DFT results

[MS2] BaSc4Ga5 in P4/mmm: calculated band gap E_g = 0.0 eV
[M11] Zn2SnSiW2O12 in P-3: calculated band gap E_g = 9.4 eV
[vdW-DF-C09] Fe7Mo in P-6m2, no. 187: calculated band gap E_g = 0.0 eV
[mBEEF] ramsdellite O2Ti, [010] axis strained uniaxially by -1.5%: calculated band gap E_g = 3.1 eV; vs experiment: unstrained O2Ti (phase not stated): band gap 3.0 eV (298 K)
[HSE06 hybrid DFT] CaF6NaSc in P3, no. 143: calculated band gap E_g = 8.8 eV
[HSE06 hybrid DFT] SeSi in Cmc2_1, no. 36: calculated band gap E_g = 1.1 eV
[HSE03] BaNiPb2 in Cmcm, no. 63, uniaxial strain ∥ [100]: +1%, transverse dimensions constant: calculated band gap E_g = 0.0 eV
[DFT-LDA] CGaW2 in R3m, no. 160: calculated band gap E_g = 0.0 eV
[r2SCAN meta-GGA] Cd7SSe5Te in R3m, no. 160: calculated band gap E_g = 0.0 eV
[DFT-LDA] Ruddlesden-Popper Ba2O4Sn: calculated band gap E_g = 2.7 eV
[HSE06 hybrid DFT] MnNb2Se6 in C2/m, no. 12 (remark: not the ground state): calculated band gap E_g = 0.0 eV
[HISS] AlGa2Mn5 in I4/mmm, no. 139 (remark: not the ground state): calculated band gap E_g = 0.0 eV
[HSE06 hybrid DFT] AgAl3Hg4 in P4/mmm, no. 123: calculated band gap E_g = 0.0 eV
[HSEsol] C14H16N2S6 in P-1, no. 2, at a pressure of 4 GPa: calculated band gap E_g = 1.5 eV
[r2SCAN meta-GGA] RuV7 in I4/mmm, no. 139, [001] axis strained uniaxially by -1.5%: calculated band gap E_g = 0.0 eV
[HSEsol] CrMo3V8 in C2/m, no. 12: calculated band gap E_g = 0.0 eV
[rMS-RPBEl] Pb3Te4Y in Cmmm, no. 65: calculated band gap E_g = 0.0 eV
[DFT (PBEsol)] HfO6SnSr2 in C2/m, no. 12: calculated band gap E_g = 4.1 eV
[rev-vdW-DF2] C2HgN2 in I-42d, no. 122, at a pressure of 4 GPa: calculated band gap E_g = 4.2 eV
[HSE06 hybrid DFT] SSe7Sn3Zr in Cm, no. 8: calculated band gap E_g = 0.4 eV
[DD-r²SCANH] β-CCuNS in P6_3mc, no. 186, +3.38% shear, axes [0001] and [11-20]: calculated band gap E_g = 4.1 eV; vs experiment: unstrained CCuNS (P63mc): band gap 3.6 eV
[AM05] As4W3 in I4/mmm, no. 139: calculated band gap E_g = 0.0 eV
[DD-PBE0] C16H4Cl4N4 in P-1, no. 2: calculated band gap E_g = 3.0 eV
[r²SCAN+D3(BJ)-ATM] C22H18N4O6S2 in P2_1/c, no. 14: calculated band gap E_g = 1.5 eV
[HSE06 hybrid DFT] O3SnTi in I4/m, no. 87: calculated band gap E_g = 2.2 eV; vs experiment: O3SnTi (R-3): band gap 1.82 eV (powder, diffuse reflectance)
[HSEsol] Ga5H9 in I4mm, no. 107, at a pressure of 1 GPa: calculated band gap E_g = 3.0 eV
[DFT-LDA] NiSbSe4 in C2/m, no. 12: calculated band gap E_g = 0.0 eV
[HSE06 hybrid DFT] C2O4Sn in C2/c, no. 15: calculated band gap E_g = 3.7 eV
[MGGAC] UCoP2 in P4/nmm, +3% uniaxial strain along [001], other dimensions held (remark: doubtful): calculated band gap E_g = 0.0 eV
[HSE06 hybrid DFT] Fr2H6Hf in P-3m1, no. 164: calculated band gap E_g = 3.3 eV
[HSE06+D3(BJ)] Cr2S3Se in P3m1, no. 156: calculated band gap E_g = 0.6 eV
[r2SCAN meta-GGA] As3Ga4In4P5 in Pmm2, no. 25: calculated band gap E_g = 0.9 eV